Simulation summary

[OFR2] Al5P4Sb (space group R3m), +1.5% uniaxial strain along [0001], other dimensions held (remark: doubtful: the gap is so narrow that the bands may be crossed or inverted): calculated smallest direct gap = 0.964 eV
[SCAN] Be2Mg3Se2Te3 (space group R3m, #160): calculated smallest direct gap = 1.894 eV
[GLLB-SC] GeCl3 (space group R-3, #148): calculated smallest direct gap = 5.533 eV
[hybrid DFT (HSE06)] Ag4SnSiS2Te4 (space group Cm, #8), +2.4% uniaxial strain along [010]: calculated smallest direct gap = 1.112 eV, energy relative to the unstrained cell = 1.839 meV/atom, uniaxial stress, positive in tension = 0.691 GPa
[DFT (LDA)] SrNb2O6 (space group P-31m, #162), at 7.5 GPa: calculated smallest direct gap = 3.746 eV; vs measured: SrNb2O6 (P21/c) at ambient pressure: band gap 4.18 eV (powder, UV-vis diffuse reflectance absorption edge)
[hybrid DFT (HSE06)] rock-salt AlN: calculated smallest direct gap = 7.365 eV, hole mass (harmonic mean over directions) = 0.558 m_e; vs measured: AlN (F-43m): smallest direct gap 5.93 eV (film, spectroscopic ellipsometry)
[DFT (r2SCAN)] Pb5HgSe6 (space group C2/m, #12), +1.5% biaxial strain in the (001) plane, other dimensions held: calculated smallest direct gap = 1.100 eV
[hybrid DFT (HSE06)] baddeleyite TiO2: calculated smallest direct gap = 4.043 eV, shear modulus (Hill average) = 99.03 GPa, Young's modulus (Hill average) = 250.0 GPa, Poisson's ratio (Hill average) = 0.262, longitudinal speed of sound in a polycrystal = 8.163 km/s, transverse speed of sound in a polycrystal = 4.634 km/s; vs measured: TiO2 (P42/mnm): Poisson's ratio 0.28 (296 K, purity 99.6%, sample density 4.01 g/cm3); TiO2 (anatase, I41/amd): smallest direct gap 3.5 eV; TiO2 (phase not stated): shear modulus 115 GPa, Young's modulus 283 GPa (298 K, isotropic average from single-crystal elastic constants), longitudinal speed of sound 9.26 km/s (298 K); TiO2 (rutile, P42/mnm): transverse speed of sound 5400 m/s (average value)
[hybrid DFT (HSE06)] KAlSe2 (space group I-42d, #122), at 8 GPa: calculated smallest direct gap = 3.828 eV
[hybrid DFT (HSE06)] Cs2Mg2Zn6As3P3 (space group Fmm2, #42), Fmm2 order with 57% unlike pairs: calculated smallest direct gap = 1.065 eV, energy relative to the C2 order with 73% unlike pairs = -4.789 meV/atom
[r2SCAN50] Bi3SbSe2Te4 (space group Pm, #6): calculated smallest direct gap = 2.186 eV
[r2SCAN-L] α-As2Te3 (space group C2/m, #12), -0.8% biaxial strain in the (100) plane: calculated smallest direct gap = 0.621 eV; vs measured: unstrained As2Te3 (alpha, monoclinic, C2/m): band gap 0.46 eV
[DFT (r2SCAN)] InSiTe3, isolated sheet, +1.5% biaxial strain in its plane: calculated smallest direct gap = 1.155 eV
[HSE03] Ca2Zn2S3Se (space group P3m1, #156): calculated smallest direct gap = 2.356 eV
[hybrid DFT (HSE06)] SrZnO2 (space group R-3m): calculated smallest direct gap = 4.419 eV, hole mass (harmonic mean over directions) = 1.348 m_e; vs measured: SrZnO2 (Pnma): band gap 3.95 eV (nanostructure, optical absorption edge)
[DFT (r2SCAN)] CsRbO2 (space group C2/c, #15): calculated smallest direct gap = 2.430 eV